Compound & Symmetry & System & experimental value & Theory & Remark & Result \\
\hline
tetragonal AgTl$_2$AsS$_2$ & I$\bar{4}$m2, no. 119 & pressurized to 1 GPa & - & r²SCAN & without LO-TO splitting & top zone-centre optical mode 263 1/cm \\
monoclinic Au$_2$AgSn & Pm, no. 6 & - & - & PBEsol & without LO-TO splitting & top zone-centre optical mode 154 1/cm \\
tetragonal SrZrPd$_2$ & P4/mmm, no. 123 & - & - & PBEsol & - & bulk modulus B 81 GPa \\
tetragonal Ta$_3$Li$_2$ & I4/mmm, no. 139 & - & - & r²SCAN & - & volume 17.6 A^3/atom \\
rhombohedral Sr$_2$BiSbO$_6$ & R$\bar{3}$, no. 148 & - & - & vdW-DF3-opt2 & - & volume 15.0 A^3/atom \\
CdMgTe2 & Pmm2 & - & - & LDA & - & computed E$_g$ (direct) 1.213 eV \\
tetragonal BaTa$_2$P$_2$ & I4/mmm, no. 139 & - & - & PET-OMat-S (machine-learned potential) & - & frequency of the lowest Γ-point optical mode (negative values denote imaginary frequencies) 79.45 1/cm \\
LaGa2 & Fd-3m & - & LaGa2 (P6/mmm): volume 23.71 Å³/atom (diffraction) & AM05 & - & volume 20.9 A^3/atom \\
8H-SiC & P63mc & +3% uniaxial strain along [1-100] & unstrained SiC (wurtzite, P63mc): static permittivity 10 (298 K) & PBEsol & - & low-frequency dielectric constant 10.7 \\
double perovskite MgLa$_2$TiO$_6$ & - & - & - & DD-RSH-CAM+SOC & - & computed E$_g$ (direct) 6.434 eV \\
tetragonal Ti$_3$Mo$_2$Ni & P4/mmm, no. 123 & - & - & r²SCAN & - & ρ$_0$ × λ (∥ c) 13.05 10⁻¹⁶ Ω m² \\
tetragonal CsBa$_2$F$_5$ & I4/mmm, no. 139 & - & - & PBEsol & - & computed E$_g$ (direct) 5.883 eV \\
tetragonal NbRhAu & I4mm, no. 107 & - & - & PBEsol & - & computed VBM–CBM gap 0.00 eV \\
orthorhombic Ga$_2$TaSbO$_8$ & Cmmm, no. 65 & - & - & SevenNet-l3i5 (machine-learned potential) & - & E$_f$ -1.97 eV atom⁻¹ \\
tetragonal B$_2$CSe & I$\bar{4}$2d, no. 122 & - & - & HSE06 & - & computed E$_g$ (direct) 1.568 eV \\
monoclinic Bi$_2$S$_2$ICl & Pm, no. 6 & - & - & rVV10 & - & volume 31.5 A^3/atom \\
tetragonal GaAl$_2$BN$_4$ & I$\bar{4}$, no. 82 & ε$_{biax}$ = -2% in the (001) plane & - & PBEsol & - & strain component in the direction normal to (001) 1.999 % \\
orthorhombic Y$_2$Ni$_2$Al & Immm, no. 71 & - & - & r²SCAN & without LO-TO splitting & top zone-centre optical mode 298 1/cm \\
trigonal Zr$_4$V$_2$CN$_5$ & P3m1, no. 156 & - & - & PET-OMAD-S (machine-learned potential) & - & bulk modulus B 242 GPa \\
orthorhombic Nb$_2$Mo$_3$Si & Cmmm, no. 65 & - & - & LDA & doubtful: it includes the strain energy of another functional's geometry & mixing enthalpy with respect to Cmmm Nb$_5$Si and Cmmm Mo$_5$Si -42.28 meV/atom \\
zircon-type lutetium vanadate & I4$_1$/amd, no. 141 & under uniaxial strain of +2.4% in the [001] direction & unstrained LuVO4 (I41/amd): band gap 3.79 eV (normal-incidence reflectance maximum) & DD-r2SCANH & - & computed E$_g$ (direct) 5.365 eV \\
monoclinic Hg$_4$S$_3$Se & Cm, no. 8 & - & - & Stillinger-Weber (force field) & without LO-TO splitting & top zone-centre optical mode 346 1/cm \\
rhombohedral La$_6$BiO$_{12}$ & R$\bar{3}$, no. 148 & - & - & MACE-MPA-0 (machine-learned potential) & - & volume 16.7 A^3/atom \\
Ca3STe2 & P-3m1 & on the lattice of Sr3STe2 & - & M08-HX & - & computed E$_g$ (direct) 4.788 eV \\
monoclinic Ge$_4$Si$_3$C & Pm, no. 6 & ε$_{biax}$ = -3.6% in the (100) plane & - & HSE12 & - & volume 17.5 A^3/atom \\
hexagonal HfAgIn & P6$_3$/mmc, no. 194 & lattice fixed to that of HfPdIn & - & PBEsol & - & ρ$_0$ × λ (∥ c) 4.939 10⁻¹⁶ Ω m² \\
monoclinic TiV$_5$C$_4$N$_2$ & C2, no. 5 & - & - & SOGGA11 & - & electronic DOS in a window of about ±0.4 eV centered on the Fermi energy 0.635 states/eV per atom; mixing enthalpy with respect to Immm Ti$_3$C$_2$N and Immm V$_3$C$_2$N 2.151 meV/atom \\
hexagonal CaCuP & P6$_3$/mmc, no. 194 & - & - & PBEsol & - & E$_f$ -0.90 eV atom⁻¹ \\
cubic Mn$_4$Co$_4$BiSb$_3$ & P$\bar{4}$3m, no. 215 & - & - & r²SCAN & doubtful & magnetic moment 1.04 μ_B/atom \\
cubic ZrAgGa & F$\bar{4}$3m, no. 216 & - & - & vdW-DF-cx & - & frequency of the lowest Γ-point optical mode (negative values denote imaginary frequencies) 165.7 1/cm \\
tetragonal Zr$_4$RhIn & P4/mmm, no. 123 & - & - & MACE-MPA-0 (machine-learned potential) & - & frequency of the lowest Γ-point optical mode (negative values denote imaginary frequencies) 75.00 1/cm \\
monoclinic Ca$_2$Cu$_4$SeS$_3$ & Cm, no. 8 & - & - & PBEsol & - & bulk modulus B 84 GPa \\